Computed values

HSE06 run on Sr9Dy4Ga2O18 (space group P-3c1, No. 165) (remark: 4f levels left out) finished: computed energy band gap = 4.96 eV
r²SCANh run on FeAsO4 (space group Cmcm, No. 63) finished: computed energy band gap = 2.88 eV
HSE06 run on Y3PS3 (space group R3c, No. 161) finished: computed energy band gap = 1.59 eV
GGA-PBEsol run on ErTmN2 (space group R-3m) (remark: 4f levels left out) finished: computed energy band gap = 0.00 eV
HSE06 run on V4AsCl5 (space group C2/m, No. 12) finished: computed energy band gap = 2.73 eV
r²SCAN run on SrPbF4 (space group P4/mmm) finished: computed energy band gap = 4.75 eV
HSE06 run on Rb2Ag2SiTe4 (space group P2/c) finished: computed energy band gap = 2.05 eV
HSE06 run on ordered Hg0.75Zn0.25Se (space group I-42m, No. 121) finished: computed energy band gap = 0.39 eV
r²SCAN+rVV10 run on Cs2PbHgCl6 (space group Fm-3m, No. 225) finished: computed energy band gap = 1.59 eV
HSEsol run on Rb2CuAuBr6 (space group P21/c, No. 14) finished: computed energy band gap = 1.46 eV
HSE06 run on antiperovskite Rb3AuO (space group Pm-3m, No. 221) finished: computed energy band gap = 0.99 eV
HSE06 run on CsI2Br (space group Pnma, No. 62) finished: computed energy band gap = 2.82 eV
r²SCAN+U run on FeO(OH) (space group P31m, No. 157) finished: computed energy band gap = 2.02 eV
r²SCAN run on NiAuPbSn (space group P3m1, No. 156) finished: computed energy band gap = 0.00 eV
GGA-PBE run on TiVSb (space group P-3m1, No. 164) finished: computed energy band gap = 0.00 eV
r²SCAN run on Li6BN3 (space group R-3) finished: computed energy band gap = 1.70 eV
r²SCAN run on CoPd3 (space group Pm-3m, No. 221) finished: computed energy band gap = 0.00 eV
HSEsol run on CsTlWO4 (space group Cm, No. 8) finished: computed energy band gap = 4.74 eV
r²SCAN run on Ca2Cu2ZnGe3 (space group P21/m, No. 11) finished: computed energy band gap = 0.00 eV
HSE06 run on MnF3 (space group C2/c, No. 15) finished: computed energy band gap = 2.31 eV
HSE06 run on Na2ZnS2 (space group Ibam, No. 72) finished: computed energy band gap = 3.49 eV
DD-r²SCANH with spin-orbit coupling run on Ba3ZnON2 (space group P4/mmm, No. 123) finished: computed energy band gap = 1.56 eV
HSE06+D3 run on KBiS2 (space group I41/amd) finished: computed energy band gap = 1.38 eV; vs observed: KBiS2 (R-3m): band gap = 1.55 eV (powder, diffuse reflectance)
HSE06 run on K2Pd3S4 (space group Fddd) finished: computed energy band gap = 2.20 eV